Calculated properties

ScAlO3 (R3c)
functional: DFT (PBE)
volume per atom: 10.0 Å³ per atom
experiment: ScAlO3 (Pnma): volume 9.30 Å³/atom (293 K, diffraction)

H3 Mn1 Na1 (Pm3̄m), under biaxial strain of -0.75% in the (111) plane
functional: HSE06 hybrid DFT
remark: not the ground state
theoretical band gap Eg: 2.50 eV

ordered KCl₀.₅Br₀.₅ (P4/mmm), at 1.5 gigapascals
functional: DFT (PBE)
remark: without LO-TO splitting
highest Γ-point phonon frequency: 156 cm^-1

hexagonal Na₃P
functional: DFT (PBEsol)
theoretical lowest direct bandgap: 0.437 eV